Simulation summary

| Crystal | Symmetry | Case | Theory | Volume [Å³/atom] | measured |
|---|---|---|---|---|---|
| hexagonal Nb2VCN2 | P-6m2 | - | LDA | 10.0 | - |
| TiVO4 | Pc | +3% biaxial strain in the (010) plane | PET-OMat-S (machine-learned potential) | 10.9 | - |
| monoclinic NiCoGeSi | P21/m | - | revPBE | 12.9 | - |
| cubic TiZrBa2O6 | Fm-3m | - | LDA | 13.3 | - |
| tetragonal Ag2Y | I4/mmm | - | PBEsol | 20.5 | - |
| tetragonal MnBaSb2 | I4/mmm | -1.5% strain applied along the [001] axis | MACE-MPA-0 (machine-learned potential) | 30.6 | unstrained MnBaSb2 (I4/mmm): volume = 31.22 Å³/atom (diffraction) |
| Re2RuPtSi2 | Pmn21 | - | PBEsol | 13.6 | - |
| monoclinic WNb3Si2 | C2 | - | LAK | 16.4 | - |
| monoclinic ordered Ge0.25Si0.75O2 | P2/m | +2% strain applied along the [100] axis | rigid-ion Morse (force field) | 8.7 | - |
| monoclinic Al8GaInAs10 | Cm | - | PBE | 24.1 | - |
| calcite lutetium borate | - | +1% (0001) biaxial strain | PBE+D3(BJ) | 11.5 | unstrained LuBO3 (R-3c): volume = 11.31 Å³/atom (diffraction) |
| HfPd2 | I4/mmm | - | WC | 16.6 | - |
| HfZr2NbS8 | Pmm2 | - | PBEsol | 23.1 | - |
| LiNbO3 | C2/m | - | MACE-MPA-0 (machine-learned potential) | 12.7 | LiNbO3 (R3c): volume = 10.62 Å³/atom (293 K, diffraction) |
| PbGe3 | P-4m2 | - | SevenNet-l3i5 (machine-learned potential) | 28.3 | - |
| monoclinic SnGeSi10 | Cm | -2% (100) biaxial strain | r2SCAN | 20.7 | - |
| monoclinic V3TiO8 | P2/m | - | PET-OMat-S (machine-learned potential) | 10.4 | - |
| orthorhombic BiK2SbF12 | Cmmm | - | PBEsol | 17.6 | - |
| orthorhombic Nb3HfO8 | Immm | - | LDA | 11.7 | - |
| cubic TiHfBiLiO6 | F-43m | 12 GPa | PBEsol | 11.6 | - |
| cubic BST50 | Fm-3m | +0.75% strain applied along the [111] axis | PET-OMat-S (machine-learned potential) | 12.8 | - |
| CuAu-ordered In0.5Ga0.5Sb | P-4m2 | -1% (001) biaxial strain | PBE+D3(BJ) | 31.6 | - |
| monoclinic TiGeSiO6 | P2 | -1% (001) biaxial strain | r2SCAN | 16.5 | - |
| tetragonal iridium oxide | P42/mnm | - | PET-MAD-S 1.6 (machine-learned potential) | 10.6 | volume = 10.68 Å³/atom (diffraction) |
| Ba3Zr2O7 | I4/mmm | - | rigid-ion Morse (force field) | 16.1 | - |
| tetragonal ordered Si0.5Ge0.25Sn0.25 | P-4m2 | +2% (001) biaxial strain | PBEsol | 24.5 | - |
| tetragonal SnHgK2Br6 | P4/mmm | - | PBE | 37.6 | - |
| trigonal GaIn5P6 | P3m1 | +0.75% strain applied along the [0001] axis | GFN1-xTB (tight binding) | 25.9 | - |
| CuAu-ordered AlInAs2 | P-4m2 | - | MACE-MPA-0 (machine-learned potential) | 26.3 | - |
| Hf3Ge3N8 | R3 | - | PET-OMat-S (machine-learned potential) | 13.0 | - |
| rock-salt cadmium sulphide | Fm-3m | +1.5% (001) biaxial strain | MACE-MPA-0 (machine-learned potential) | 21.2 | unstrained CdS (F-43m): volume = 24.81 Å³/atom (diffraction) |
| β-tridymite silica | P63/mmc | - | PBE | 17.6 | volume = 15.23 Å³/atom (diffraction) |